DFT results

Fe3NbNiSc (R3m) by r²SCAN => maximum atomic magnetic moment μ_max 2.49 μ_B, magnetization 0.00 T, absolute spin polarisation at the Fermi level 0.00 %
Co3Ge5O20Sb2 (Cmm2) by r2SCAN+U => maximum atomic magnetic moment μ_max 0.83 μ_B, magnetization 0.00 T, min(E_non-FM) − EFM -5 meV per magnetic atom
MnFe2Co (I4/mmm) by r²SCAN => maximum atomic magnetic moment μ_max 3.55 μ_B, magnetization 0.69 T, absolute spin polarisation at the Fermi level 34 %, min(E_non-FM) − EFM -36 meV per magnetic atom
GaMn2O6 (Pbcn) by r²SCAN => maximum atomic magnetic moment μ_max 2.38 μ_B, magnetization 0.70 T, min(E_non-FM) − EFM 11 meV per magnetic atom
AlCoNb10O48Sc10Ta2 (P1) by r²SCAN => maximum atomic magnetic moment μ_max 2.89 μ_B, magnetization 0.00 T, min(E_non-FM) − EFM -2 meV per magnetic atom
AgCo3GeO8 (R-3m) by r²SCAN (remark: the magnetic order is undecided) => maximum atomic magnetic moment μ_max 0.45 μ_B, magnetization 0.15 T, absolute spin polarisation at the Fermi level 75 %, min(E_non-FM) − EFM 2 meV per magnetic atom
Fe2GeO4 (Fd-3m) by r2SCAN+U => maximum atomic magnetic moment μ_max 3.48 μ_B, magnetization 0.00 T, min(E_non-FM) − EFM -3 meV per magnetic atom [observed: ordered moment 4.05 μB (for Fe, the largest amplitude of a modulated moment, at 1.8 K, by neutron diffraction, on a powder)]
N3Ta2Ti (P63/mmc) by r²SCAN => maximum atomic magnetic moment μ_max 0.47 μ_B, magnetization 0.00 T, absolute spin polarisation at the Fermi level 0.00 %, min(E_non-FM) − EFM -9 meV per magnetic atom